DFT results

| Formula | Symmetry | System | Functional | Remark | Electron affinity [eV] | experiment |
|---|---|---|---|---|---|---|
| CdO | - | (10-10) film, approximately 12 Å thick, with Ni on the outermost Cd sites | DFT-r2SCAN | - | 5.30 | - |
| α-SnSe | Pnma | sheet, 3 layers | DFT-HSE06 | doubtful: the step to a band edge, which was taken from another method's bands, may not hold here | 3.46 | SnSe (orthorhombic (GeS-type, Pnma)): electron affinity 4.03 eV ((100) face, photoemission plus optical absorption) |
| (11-20)-oriented Hg2SeTe surface | P3m1 | 4.4 Å slab | DFT-r2SCAN | - | 3.55 | - |
| Bi3SbTe6 | Cm | sheet, 1 ML | PBE+D3 | - | 4.25 | - |